Formula  Symmetry  System  Method  Remark  Result  experimental value
TlIn  R-3m  -  DFT (PBE)  -  DOS near E<sub>F</sub> (about ±0.2 eV) 0.456 states/eV per atom; Fermi velocity averaged over the Fermi surface 12.14 10⁵ m/s  -
Au1 O8 P1 Te2  P2, monoclinic  -  HSE06@PBE  -  calculated E<sub>g</sub> 1.11 eV  -
ordered Sn<sub>0.5</sub>Si<sub>0.5</sub>O<sub>2</sub>  Cmmm, orthorhombic  +1% [001] uniaxial strain, lateral dimensions fixed  GW (G0W0 from PBE)  -  calculated E<sub>g</sub>^dir 3.512 eV  -
ordered Ta<sub>0.5</sub>Nb<sub>0.5</sub>  Cmmm, orthorhombic  -  DFT (PBEsol)  -  mean atomic volume 17.6 Å^3/atom  -
antifluorite Rb2Se  Fm-3m  -  SevenNet-0 (machine-learned potential)  without LO-TO splitting  highest Γ-point phonon frequency 76 1/cm  -
BaCaTi2O6  P4/mmm  P4/mmm order with 33% unlike pairs  DFT-LDA  -  E − E(Fm-3m ordering) -19.24 meV per atom  -
Ga1 N4 Sc2 Y1  P4/mmm, tetragonal  (001) biaxial strain, ε = +1.5%  DFT (PBE)  -  mean atomic volume 12.4 Å^3/atom  -
Bi1 Cu1 O2  P4mm, tetragonal  under 4 GPa  DFT (PBEsol)  -  DOS near E<sub>F</sub> (about ±0.2 eV) 0.172 states/eV per atom; Fermi velocity averaged over the Fermi surface 5.494 10⁵ m/s  -
Cl3 Fe1 Rb1  P6<sub>3</sub>/mmc, hexagonal  (0001) biaxial strain, ε = +1%  r2SCAN meta-GGA  -  largest atomic spin magnetic moment 3.546 Bohr magnetons; elastic strain energy 0.725 meV per atom; mean in-plane stress σ<sub>∥</sub> (positive = tensile) 0.406 GPa  unstrained Cl3 Fe1 Rb1 (P63/mmc): ordered moment = 2 μB (for Fe, 1.6 K, neutron powder diffraction)
As1 Ca1 Na1 O4  Pnma, orthorhombic  -  DFT-LDA  -  calculated E<sub>g</sub>^dir 3.460 eV  -
Ga1 N3 Sc2  P-3m1, trigonal  -1.6% [11-20] uniaxial strain  DFT (PBEsol)  -  a 3.130 Å; unit cell dimension c 7.524 Å; density 5.306 g/cm3; mean NN distance 2.164 Å; shortest N–neighbor distance in the first coordination shell 2.127 Å; d<sub>max</sub> from N to its first coordination shell 2.240 Å  -
wurtzite boron nitride  -  -2% [11-20] uniaxial strain  HSE06@PBE  -  calculated E<sub>g</sub>^dir 9.891 eV  BN (hexagonal (layered), P63/mmc): smallest direct gap = 6.42 eV (film, 300 K, photocurrent excitation spectroscopy)
Co3 Ge2 Mg1 O8  P-3m1, trigonal  -  PBE+U  -  formation energy per atom -1.91 eV per atom  -
Fe1 Ni5 Pt2  P4/mmm, tetragonal  (001) biaxial strain, ε = -0.75%  DFT (PBEsol)  -  net magnetization 0.83 μ_B/atom  -
ordered Hf<sub>0.5</sub>Zr<sub>0.5</sub>Se<sub>2</sub>  P2<sub>1</sub>/m, monoclinic  -1% [100] uniaxial strain  DFT (PBE)  -  mean atomic volume 23.4 Å^3/atom  -
Ba2BiVO6  Pm  -  DFT (PBEsol)  -  formation energy per atom -2.20 eV per atom  -
magnesium tin nitride  P3m1, trigonal  -  r2SCAN+D3(BJ)  without LO-TO splitting  highest Γ-point phonon frequency 675 1/cm  -
CuAu-ordered Ga2PAs  P-4m2  -  GW (G0W0 from LDA)  -  calculated E<sub>g</sub> 1.60 eV  Ga2PAs (alloy, F-43m): band gap = 2.0 eV (300 K)
Ba2 La1 O6 Sb1  R-3, rhombohedral  -  DFT (PBE)  -  mean atomic volume 16.5 Å^3/atom  -
Ag1 Al1 Cu2  P3m1, trigonal  -  TPSS  -  DOS near E<sub>F</sub> (about ±0.4 eV) 0.260 states/eV per atom  -
Ni1 Te4 V1  P2<sub>1</sub>/m, monoclinic  -2.4% [010] uniaxial strain  DFT (PBEsol)  -  DOS near E<sub>F</sub> (about ±0.4 eV) 0.590 states/eV per atom; elastic strain energy 1.937 meV per atom; uniaxial normal stress (compression negative) -1.349 GPa  -
MnCo7  P4/mmm  -  DFT (PBEsol)  -  a 5.601 Å; unit cell dimension c 2.740 Å; density 9.031 g/cm3; mean NN distance 2.407 Å; shortest Co–neighbor distance in the first coordination shell 2.405 Å; d<sub>max</sub> from Co to its first coordination shell 2.411 Å  -
Ge1 Se2 Zn1  P4mm, tetragonal  -  DFT-LDA  -  DOS near E<sub>F</sub> (about ±0.2 eV) 0.247 states/eV per atom; Fermi velocity averaged over the Fermi surface 5.588 10⁵ m/s  -
CaGaN  P4/nmm  -  DFT (PBEsol)  -  a 3.539 Å; unit cell dimension c 7.466 Å; density 4.398 g/cm3; mean NN distance 2.027 Å; shortest N–neighbor distance in the first coordination shell 1.845 Å; d<sub>max</sub> from N to its first coordination shell 1.845 Å  a = 3.57, c = 7.558 Å (Z phase, filled θ-CuTi type); CaGaN (phase not stated): density = 4.29 g/cm³ (tetragonal)